{"compound": "orthorhombic SnZnN2", "space_group": "Pna21, no. 33", "method": "HSEsol", "formation energy from the elements [eV/atom]": -0.07}
{"compound": "Pd13Ge2", "space_group": "P-1, no. 2", "method": "r²SCAN", "formation energy from the elements [eV/atom]": -0.22}
{"compound": "PtCs2I4", "space_group": "P4/mmm, no. 123", "method": "HSE", "computed smallest direct band-gap energy Eg,dir [eV]": 2.54}
{"compound": "PrBO3", "space_group": "Pnma", "method": "r²SCAN+rVV10", "average volume per atom [Å^3/atom]": 11.9}
{"compound": "chalcopyrite AgGaSe2", "space_group": "I-42d", "system": "temperature: 300", "method": "Boltzmann equation in PBEsol", "average lattice thermal conductivity at room temperature from the Boltzmann transport equation (PBEsol) [W/(m K)]": 1.05, "smallest principal value of the PBEsol BTE lattice thermal conductivity tensor at room temperature [W/(m K)]": 1.02, "ratio of highest to lowest directional lattice thermal conductivity at room temperature from the Boltzmann transport equation with PBEsol": 1.05, "PBEsol-BTE average phonon linewidth normalized by frequency at room temperature [%]": 4.54, "relative contribution of phonon coherences to the lattice thermal conductivity at room temperature (BTE, PBEsol) [%]": 10.80, "experiment": "thermal conductivity = 1 W/(m K) (295 K)"}
{"compound": "Zn3Hf2O7", "space_group": "Cmc21", "method": "an optimally tuned hybrid (PBE-based)", "tuned short-range exact-exchange admixture [%]": 26.2, "WF spread Ω for the orbital used to tune the hybrid [Å²]": 1.06}
{"compound": "CoMoB2", "space_group": "Pnma, no. 62", "system": "(112) face, without spin polarization", "method": "GGA-PBEsol", "vacuum work function [eV]": 5.20}
{"compound": "ScGa7N8", "space_group": "Cm", "method": "HSE", "computed Eg [eV]": 3.38}
{"compound": "Sr3Pd2P3", "space_group": "P-62m", "system": "(0001) surface", "method": "r²SCAN", "vacuum work function [eV]": 1.77}
{"compound": "Y3VO6", "space_group": "R-3", "method": "r²SCAN+U, with HSE06's ε∞", "highest phonon frequency at Γ with the non-analytical term correction [1/cm]": 665, "Reststrahlen band width (Re ε < 0) within 770–1250 cm⁻¹ [1/cm]": 0}
{"compound": "ZnCa2Ge3", "space_group": "P63/mmc, no. 194", "system": "(10-14) face", "method": "r²SCAN", "surface energy σ [J m-2]": 0.80}
{"compound": "Zn2CaO3", "space_group": "Cmc21, no. 36", "method": "DD-r²SCANH with spin-orbit coupling", "computed Eg [eV]": 4.63}
{"compound": "CdMgSeS", "space_group": "P3m1, no. 156", "method": "r²SCAN+rVV10", "density ρ [g/cm³]": 4.05, "ΔE vs. competing phases [meV atom⁻¹]": 64, "cohesion energy [eV/atom]": 3.38}
{"compound": "Na2NpSe3", "space_group": "C2/m", "system": "gap: HSE06, wavelength: 248, thickness: 500", "method": "r²SCAN+rVV10 with independent particles and HSE06's gap, where absorption reaches 1 per μm", "absorption onset (α = 1 μm⁻¹) [eV]": 2.38}
{"compound": "Pt2MnSi", "space_group": "Cmcm", "method": "r²SCAN", "width of the energy window where the principal components of Re ε differ in sign [eV]": 0.00, "chroma in the L*a*b* color space": 0.0, "L* colour parameter": 75, "CIELAB a*": 0.00, "yellowness (b*)": 0.0, "plasma energy (minimum over polarisation directions) [eV]": 3.82}
{"compound": "LaCdGa", "space_group": "P63/mmc", "method": "r²SCAN", "formation energy from the elements [eV/atom]": -0.57}